{"formula": "Al3CZr5", "sg": "P63/mcm", "xc": "r2SCAN meta-GGA", "bulk modulus B [GPa]": 109}
{"formula": "CuFeO12V4", "sg": "C2", "xc": "r²SCAN+U", "bulk modulus B [GPa]": 68}
{"formula": "B2F2O3Sn(10-10) surface", "sg": "P31m", "xc": "r²SCAN+rVV10", "surface energy γ [J/m²]": 0.64}
{"formula": "ScFe2Si2", "sg": "Pbcm", "xc": "r2SCAN meta-GGA", "ρ_calc [g/cm³]": 5.37, "formation energy with respect to competing phases [meV/atom]": -45, "cohesive energy per atom [eV/atom]": 5.11}
{"formula": "NbPSc(210) surface", "sg": "Pnma", "xc": "r2SCAN meta-GGA", "workfunction [eV]": 3.76}
{"formula": "CuPdSr", "sg": "Imma", "xc": "phonons alone in r²SCAN, at 300 K", "conduction-electron mean free path at room temperature calculated with r2SCAN plus any correction for spin-orbit interaction [nm]": 18.7, "phonon-limited electrical resistivity at room temperature (r2SCAN, including any spin-orbit correction) [μΩ·cm]": 13.86}
{"formula": "Pb2O3", "sg": "P21/c", "case": "(20-1) surface", "xc": "r2SCAN meta-GGA", "surface energy γ [J/m²]": 0.51}
{"formula": "Bi4Ce3Pt3", "sg": "I-43d", "xc": "Boltzmann equation in r²SCAN", "remark": "without scattering by electrons or spins; metallic, and in good metals electrons carry most of the heat; the lattice part leaves out scattering by electrons, so may be too high", "κ_L anisotropy (max/min) at room temperature from the r²SCAN phonon BTE": 1.00, "lattice thermal conductivity along the least conductive direction at room temperature (BTE, r2SCAN) [W/m·K]": 1.06, "Tr(κ_L)/3 (r2SCAN, T = 300 K) [W/m·K]": 1.06}
{"formula": "Ga8O14Si", "sg": "Pmc21", "xc": "r²SCAN with independent particles and HSE06's gap", "Abbe number V_d": 43.6, "polarization anisotropy of the absorption onset [eV]": 0.16, "independent-particle electronic dielectric constant": 2.99, "photovoltaic efficiency limit for an absorber thickness of 500 nm [%]": 0.0, "optical absorption coefficient α at 589 nm [per μm]": 0.00}
{"formula": "Fe2LuO6Sc", "sg": "P3", "xc": "r2SCAN meta-GGA", "largest atom-resolved magnetic moment [μ_B]": 3.71, "saturation magnetisation μ_0M_s [T]": 0.00, "E(lowest non-FM order) − E(FM) [meV per magnetic atom]": -239, "observed": "Fe2LuO6Sc (alloy, P63cm): ordered moment = 3.5 μB (for Fe, 5 K, neutron powder diffraction)"}
{"formula": "CaNi2Zn3", "sg": "P6/mmm", "xc": "r2SCAN meta-GGA", "net magnetic moment μ [μ_B/atom]": 0.00}
{"formula": "In2PbTe(102) surface", "sg": "I-42d", "xc": "r²SCAN+rVV10", "surface energy γ [J/m²]": 0.41}
{"formula": "AsSc6Se5", "sg": "C2/m", "xc": "r²SCAN with the coupling to phonons", "Sommerfeld constant from r2SCAN with any spin-orbit coupling correction included [mJ/(mol K²)]": 19.90}
{"formula": "PPd4", "sg": "Pm", "xc": "r2SCAN meta-GGA", "atomic volume [A^3/atom]": 14.8}
{"formula": "CoSe4Ti2", "sg": "C2/m", "xc": "r2SCAN meta-GGA", "enthalpy of formation [eV/atom]": -1.09}
{"formula": "Sr2MnO4", "sg": "I4/mmm", "xc": "r2SCAN meta-GGA", "ρ_calc [g/cm³]": 5.46, "formation energy with respect to competing phases [meV/atom]": -8}